Computed values

| Compound | Space group | System | Theory | Remark | Calculated direct band gap [eV] | observed |
|---|---|---|---|---|---|---|
| ZrSnS4 | C2/m | - | LAK | - | 0.997 | - |
| GeSiP2 | Cm | 2D sheet, 1 ML | HSE06@PBE | - | 2.480 | - |
| rhombohedral aluminium carbide | - | - | PBE+D3(BJ) | - | 1.995 | - |
| Sb4Se3Te3 | Cm | sheet, 3 layers | PBE+D3(BJ) | doubtful: the gap is so narrow that the bands may be crossed or inverted | 0.157 | - |
| InGaSb2 | P3m1 | (11-20) surface plane, 4.5 Å thick film | DFT-LDA | - | 1.338 | bulk Ga0.5In0.5Sb (alloy, F-43m): band gap 0.43 eV |
| SnGe4Se2Te3 | Cm | - | HSE06@PBE | - | 0.228 | - |
| In2AsSb | P3m1 | (11-20) surface, 4.5 Å film | revPBE+D3(BJ) | - | 1.644 | InAs0.50Sb0.50 (alloy, zinc blende, F-43m): band gap 0.11 eV (film, 5 K, magneto-infrared transmission) |
| wurtzite cuprous iodide | - | (10-10) surface plane, 7.3 Å thick film | GGA-PBEsol | - | 1.591 | bulk CuI (F-43m): band gap 2.95 eV |
| MgZnO2 | Pmc21 | - | HSE06@PBE | - | 3.732 | MgZnO2 (alloy, P63mc): band gap 4.5 eV (film) |
| In3AsSb2 | I-4m2 | (100) surface plane, 9.1 Å thick film | GGA-PBEsol | - | 0.604 | - |
| wurtzite zinc(II) selenide | - | (10-10) surface plane, 3.4 Å thick film | HSE06@PBE | - | 3.332 | bulk ZnSe (wurtzite, P63mc): band gap 2.8 eV (300 K, direct) |
| CdZnSe2 | P3m1 | (11-20) surface plane, 4.1 Å thick film | HSE06@PBE | - | 3.369 | bulk CdZnSe2 (alloy, F-43m): band gap 2.1 eV (experimental value quoted from Adachi's 2009 compilation) |
| WMo2S3Se3 | Cm | sheet, 2 layers | HSEsol | - | 1.557 | - |
| rubidium sulphide (Rb2S) | - | (111)-cut slab, ca. 9 Å thick, outermost rubidium exchanged for sodium | HSE06@PBE | - | 2.707 | - |
| ScZnInO4 | R3m | - | GGA-PBEsol | - | 1.795 | - |
| Ga5P3As2 | I-4m2 | (100) surface plane, 7.9 Å thick film | r²SCAN | - | 1.669 | GaP0.6As0.4 (alloy, F-43m): smallest direct gap 2.16 eV (polycrystal, 1e+17 carriers per cm³, 300 K, electroreflectance) |
| Cd2SeTe | P3m1 | - | HSE06@PBE | - | 0.876 | - |
| MgInAlO4 | R3m | (11-20) surface plane, 6.6 Å thick film | PBE0 | - | 4.077 | - |
| GaAlO3 | R-3 | (0001) surface plane, 8.9 Å thick film | PBE0@PBE | - | 6.019 | GaAlO3 (alloy, R-3c): band gap 6.45 eV (film, XPS energy-loss onset) |
| monoclinic HfO2 | P21/c | - | PBE0@PBE | - | 6.672 | smallest direct gap 5.61 eV (monoclinic, powder, 300 K, diffuse reflectance) |
| PAsO4 | Pnma | 2D sheet, 1 ML | DFT-LDA | - | 4.402 | - |
| K5Cl3Br2 | Immm | - | GGA-PBE | - | 4.866 | - |
| silver indium telluride (AgInTe2) | R3m | (11-20) surface plane, 4.4 Å thick film | revPBE | - | 1.054 | bulk AgInTe2 (I-42d): smallest direct gap 1.12 eV (300 K, absorption) |
| lutetium niobate (LuNbO4) | P21 | (001) surface plane, 10.7 Å thick film | GGA-PBE | - | 2.632 | - |